First-principles data

Task: estimate the LAK result for CoMn (Pm-3m).
Answer: net spin moment 2.54 μB per atom

Task: estimate the MACE-MPA-0 (machine-learned potential) result for Ti4CuZn (P4/mmm) (remark: without LO-TO splitting).
Answer: highest-frequency Γ mode without LO–TO splitting 260 cm^-1

Task: estimate the DFT-PBEsol result for trichromium silicide (Pm-3n) (-3.6% biaxial strain in the (001) plane, other dimensions held) (remark: without LO-TO splitting).
Answer: highest-frequency Γ mode without LO–TO splitting 499 cm^-1

Q: What does DFT-r2SCAN give for Mo4WRu (P4/mmm)?
A: The computed energy band gap is 0.00 eV.

Q: What does PET-OMAD-S (machine-learned potential) give for Cd2Zn3O5 (R3m)?
A: The volume per atom is 13.4 Å^3/atom.

Task: estimate the DFT-HSE06 result for NbSi4C2Ge3 (Imm2).
Answer: E_f 0.26 eV/atom

Task: estimate the DFT (LDA) result for In3AlP3As (Cm) (remark: doubtful: it includes the strain energy of another functional's geometry).
Answer: E_f -0.28 eV/atom

Task: estimate the DFT-HSE06 result for copper silver sulfide (P6_3/mmc) (remark: without LO-TO splitting).
Answer: highest-frequency Γ mode without LO–TO splitting 225 cm^-1

Task: estimate the DFT-HSE06 result for Sc2GaN3 (I4/mmm).
Answer: computed energy band gap 1.50 eV

Q: What does r2SCAN+rVV10 give for Y2ScInN4 (P4/mmm) (remark: doubtful: the gap is so narrow that the bands may be inverted)?
A: The directionally averaged hole effective mass (harmonic mean) is 0.565 m₀.

Q: What does DFT-PBEsol give for hcp titanium (+3% shear strain between [11-20] and [1-100])?
A: The density of states within about 0.2 eV of the Fermi energy is 1.157 states/eV per atom, the avg. Fermi velocity vF is 2.667 10⁵ m/s, the strain energy is 2.833 meV per atom and the shearing stress (τ) is 1.456 GPa.

Task: estimate the DFT-r2SCAN result for rhombohedral tetraaluminium tricarbide (R-3m) (-3% uniaxial strain along [1-100]).
Answer: average Poisson strain 0.668 %

Task: estimate the PET-OMat-S (machine-learned potential) result for indium metal (I4/mmm).
Answer: volume per atom 27.5 Å^3/atom
When it is measured, the volume is 26.02 Å³/atom (diffraction).

Task: estimate the DFT-PBEsol result for Mg6SSe2Te3 (Pm).
Answer: volume per atom 28.8 Å^3/atom

Q: What does r2SCAN+rVV10 give for GeBi2SeTe3 (R3m) (remark: without LO-TO splitting)?
A: The highest-frequency Γ mode without LO–TO splitting is 182 cm^-1.

Task: estimate the SCAN+rVV10 result for Sn7Ge (I-42m).
Answer: density of states within about 0.2 eV of the Fermi energy 0.481 states/eV per atom

Q: What does DFT-r2SCAN give for Ta2HfC3 (Immm)?
A: The density of states within about 0.2 eV of the Fermi energy is 0.262 states/eV per atom, the ħω_p (directional average) is 6.823 eV and the product of resistivity and electron mean free path, averaged over directions is 9.512 10⁻¹⁶ Ω m².

Q: What does MEAM (force field) give for rock-salt TiN (Fm-3m) (+1% biaxial strain in the (001) plane)?
A: The strain energy is 4.036 meV per atom and the half-trace of the in-plane stress tensor (compression negative) is 6.631 GPa.

Q: What does PBEsol+DMFT give for Hf2Ti2O (P4/mmm)?
A: The long-time d-shell moment in the paramagnet (maximum over sites) is 0.139 μB, the highest instantaneous on-site magnetic moment of the d electrons is 1.600 μB and the mass enhancement m*/m is 1.130.

Q: What does DFT (LDA) give for BaMgAuAg (R3m)?
A: The volume per atom is 25.7 Å^3/atom.

Task: estimate the rev-vdW-DF2 result for Pb3Zn2SeSTe3 (Cm).
Answer: E_f -0.41 eV/atom

Task: estimate the r2SCAN+SOC result for YCu2Sn (Fm-3m).
Answer: density of states within about 0.2 eV of the Fermi energy 0.256 states/eV per atom and avg. Fermi velocity vF 9.581 10⁵ m/s

Task: estimate the PET-OMat-S (machine-learned potential) result for MnIrPtAu (Pmmm) (on the lattice of TiIrPtAu).
Answer: lowest q = 0 optical phonon frequency ν_opt (minus sign if imaginary) 87.01 cm^-1

Q: What does MACE-MPA-0 (machine-learned potential) give for Cr2Mn3Al (P4/mmm)?
A: The bulk modulus B is 150 GPa.